First-principles data

Crystal & Space group & System & Method & Maximum local spin moment [μ_B] & observed \\
\hline
AuBe5-type ZrNi5 & F-43m & - & DFT (PBEsol) & 0.171 & - \\
beta-H2NiO2 & - & - & rev-vdW-DF2 & 1.587 & ordered moment = 2 μB (beta, brucite type, powder, for Ni, neutron diffraction) \\
Ge3N4 (trigermanium tetranitride) & I-43d & Bi substituting for Ge, 1 in 12 & SCAN & 0.147 & - \\
La2FeO2S2 & C2/m & (010)-oriented surface, 5.8 Å film & DFT (PBEsol) & 3.253 & - \\